DFT results

1. NbSn2 in Fddd: PBE calculated density 8.013 g/cm3, mean nearest-neighbour (NN) spacing 2.907 Å, lattice constant a 5.707 Å, lattice parameter b 9.932 Å, c-axis lattice parameter 19.32 Å, mean bond length between the Nb site and its 10 nearest neighbours 2.934 Å [observed: density 8.08 g/cm³, a = 5.626, b = 9.874, c = 19.116 Å (diffraction, on the paper's own axes)]
2. Cd4Ga2O7 in P63/mmc: PBEsol calculated density 6.536 g/cm3, mean nearest-neighbour (NN) spacing 2.088 Å, lattice constant a 3.370 Å, c-axis lattice parameter 36.22 Å, mean bond length between the Cd site and its 4 nearest neighbours 2.161 Å
3. MnGa4 in Im-3m, (001) biaxial strain, ε = +1.2%: PBEsol calculated density 6.433 g/cm3, mean nearest-neighbour (NN) spacing 2.410 Å, shortest Mn nearest-neighbour distance 2.410 Å, longest Mn–X distance (X = first-shell neighbor) 2.410 Å, (001) out-of-plane strain -0.772 %
4. SrAg2As2 in P4/nmm: PBEsol calculated density 6.997 g/cm3, mean nearest-neighbour (NN) spacing 2.744 Å, lattice constant a 4.392 Å, c-axis lattice parameter 11.15 Å, average Ag-site bond length (first coordination sphere) 2.657 Å
5. B1 zinc oxide, (001) biaxial strain, ε = +4.5%: PBE calculated density 6.369 g/cm3, mean nearest-neighbour (NN) spacing 2.065 Å, shortest O nearest-neighbour distance 2.065 Å, longest O–X distance (X = first-shell neighbor) 2.267 Å, (001) out-of-plane strain -4.815 % [observed: unstrained ZnO (rock salt, Fm-3m): density 6.91 g/cm³]
6. hcp iron: PBEsol calculated density 9.471 g/cm3, mean nearest-neighbour (NN) spacing 2.377 Å, lattice constant a 2.427 Å, c-axis lattice parameter 3.840 Å, mean bond length between the Fe site and its 12 nearest neighbours 2.402 Å [observed: Fe (cubic): density 7.86 g/cm³ (293 K)]
7. Ge2S2SeTe in P3m1: PBE+D3(BJ) calculated density 5.277 g/cm3, mean nearest-neighbour (NN) spacing 2.547 Å, lattice constant a 3.485 Å, c-axis lattice parameter 12.45 Å, mean bond length between the Ge site and its 6 nearest neighbours 2.608 Å
8. VTiSi2 in Pmmm: PBE calculated density 4.659 g/cm3, mean nearest-neighbour (NN) spacing 2.551 Å, lattice constant a 3.440 Å, lattice parameter b 3.769 Å, c-axis lattice parameter 4.260 Å, mean bond length between the V site and its 12 nearest neighbours 2.711 Å
9. cesium chromium trichloride in P63/mmc: PBEsol calculated density 3.650 g/cm3, mean nearest-neighbour (NN) spacing 2.685 Å, lattice constant a 7.124 Å, c-axis lattice parameter 6.030 Å, mean bond length between the Cr site and its 6 nearest neighbours 2.465 Å [observed: a = 7.249, c = 6.228 Å (hexagonal, CsNiCl3 type)]
10. ZnSiCl6 in P-3: r²SCAN calculated density 2.764 g/cm3, mean nearest-neighbour (NN) spacing 2.247 Å, lattice constant a 6.088 Å, c-axis lattice parameter 17.19 Å
11. La2YLuO6 in Pm: PBE calculated density 7.043 g/cm3, angle β between the conventional lattice vectors a and c 91.68 °
12. PbCd2S3 in Imm2: PBEsol calculated density 5.309 g/cm3, mean nearest-neighbour (NN) spacing 2.562 Å, lattice constant a 4.184 Å, lattice parameter b 13.12 Å, c-axis lattice parameter 6.018 Å, mean bond length between the S site and its 4 nearest neighbours 2.625 Å
13. Cd5MgS5Se in P31m: r²SCAN calculated density 4.484 g/cm3, mean nearest-neighbour (NN) spacing 2.516 Å, lattice constant a 7.215 Å, c-axis lattice parameter 6.783 Å, mean bond length between the Mg site and its 4 nearest neighbours 2.491 Å
14. GeGa2Te4 in I-4m2: PBEsol calculated density 6.487 g/cm3, mean nearest-neighbour (NN) spacing 2.783 Å, lattice constant a 5.739 Å, c-axis lattice parameter 11.23 Å, mean bond length between the Ga site and its 6 nearest neighbours 2.838 Å
15. PZT 50/50 in P4/mmm: PBE calculated density 7.903 g/cm3, mean nearest-neighbour (NN) spacing 2.163 Å, lattice constant a 4.101 Å, c-axis lattice parameter 8.115 Å, mean bond length between the Pb site and its 12 nearest neighbours 2.890 Å
16. Pb3PSb in P2, ordered P2 structure: PBEsol calculated density 7.588 g/cm3, mean nearest-neighbour (NN) spacing 2.933 Å, lattice constant a 7.119 Å, lattice parameter b 6.778 Å, c-axis lattice parameter 10.83 Å, angle β between the conventional lattice vectors a and c 103.4 °
17. Na3TlF6 in Fm-3m: r²SCAN calculated density 4.084 g/cm3, mean nearest-neighbour (NN) spacing 2.320 Å, lattice constant a 8.573 Å, mean bond length between the Tl site and its 6 nearest neighbours 2.142 Å
18. Ta2PbS6 in C2/m: PBE+D3(BJ) calculated density 7.083 g/cm3, mean nearest-neighbour (NN) spacing 2.521 Å, lattice constant a 11.01 Å, lattice parameter b 3.223 Å, c-axis lattice parameter 10.30 Å, angle β between the conventional lattice vectors a and c 102.5 °
19. TaNb2P3 in Immm: r²SCAN calculated density 7.824 g/cm3, mean nearest-neighbour (NN) spacing 2.492 Å, lattice constant a 3.582 Å, lattice parameter b 5.045 Å, c-axis lattice parameter 10.80 Å, mean bond length between the P site and its 6 nearest neighbours 2.536 Å
20. Mg14AgSb in P-6m2: r²SCAN calculated density 2.718 g/cm3, mean nearest-neighbour (NN) spacing 3.091 Å, mean bond length between the Ag site and its 12 nearest neighbours 3.103 Å
21. V3Mn3Si2 in Pm: PBEsol calculated density 6.798 g/cm3, mean nearest-neighbour (NN) spacing 2.424 Å, lattice constant a 4.879 Å, lattice parameter b 4.053 Å, c-axis lattice parameter 4.936 Å, angle β between the conventional lattice vectors a and c 110.7 °
22. SrSnO3 in Imma, at 7.5 GPa: PBE calculated density 6.430 g/cm3, mean nearest-neighbour (NN) spacing 2.137 Å, minimum Sn–neighbor distance d_min 2.057 Å [observed: SrSnO3 (perovskite, Pnma) at ambient pressure: density 6.434 g/cm³ (from unit-cell volume)]
23. GaAs in R-3m: PBE calculated density 4.928 g/cm3, mean nearest-neighbour (NN) spacing 2.494 Å, lattice constant a 4.086 Å, c-axis lattice parameter 20.23 Å, minimum Ga–neighbor distance d_min 2.509 Å [observed: GaAs (zincblende, F-43m): density 5.32 g/cm³ (300 K)]
24. SrPdO2 in P4/mmm: PBEsol calculated density 6.772 g/cm3, mean nearest-neighbour (NN) spacing 2.176 Å, lattice constant a 4.045 Å, c-axis lattice parameter 3.388 Å, mean bond length between the Sr site and its 4 nearest neighbours 2.638 Å
25. Ag2PdSn in F-43m: PBEsol calculated density 10.66 g/cm3, mean nearest-neighbour (NN) spacing 2.815 Å, lattice constant a 6.500 Å, mean bond length between the Pd site and its 8 nearest neighbours 2.815 Å
26. CsAgO in I4/mmm, I4/m before relaxation: PBE calculated density 4.991 g/cm3, mean nearest-neighbour (NN) spacing 2.393 Å, lattice constant a 10.42 Å, c-axis lattice parameter 6.298 Å, minimum Ag–neighbor distance d_min 2.071 Å [observed: a = 10.243, c = 6.168 Å (diffraction); CsAgO (KAgO type, I-4): density 5.1 g/cm³ (directly measured density)]
27. Mg3CdZn2Te6 in P3m1: PBEsol calculated density 4.725 g/cm3, mean nearest-neighbour (NN) spacing 2.711 Å, lattice constant a 4.462 Å, c-axis lattice parameter 22.05 Å, mean bond length between the Te site and its 4 nearest neighbours 2.741 Å
28. HfCoNiSi2 in I-4m2: PBEsol calculated density 8.945 g/cm3, mean nearest-neighbour (NN) spacing 2.356 Å
29. Na3Bi in Fm-3m: PBEsol calculated density 4.204 g/cm3, mean nearest-neighbour (NN) spacing 3.291 Å, lattice constant a 7.601 Å, mean bond length between the Na site and its 8 nearest neighbours 3.291 Å [observed: Na3Bi (P63/mmc): density 3.7 g/cm³]
30. IrNiGe2 in Pmc21: LDA calculated density 11.79 g/cm3, mean nearest-neighbour (NN) spacing 2.364 Å, lattice constant a 3.490 Å, lattice parameter b 5.924 Å, c-axis lattice parameter 5.400 Å, mean bond length between the Ir site and its 10 nearest neighbours 2.632 Å
31. Cu2NiTe3 in P-6m2: PBE calculated density 6.340 g/cm3, mean nearest-neighbour (NN) spacing 2.527 Å, lattice constant a 4.276 Å, c-axis lattice parameter 18.81 Å, average Te-site bond length (first coordination sphere) 2.592 Å
32. Li4PH in I41/a: PBEsol calculated density 1.183 g/cm3, mean nearest-neighbour (NN) spacing 1.974 Å, lattice constant a 5.274 Å, c-axis lattice parameter 12.06 Å, mean bond length between the P site and its 8 nearest neighbours 2.465 Å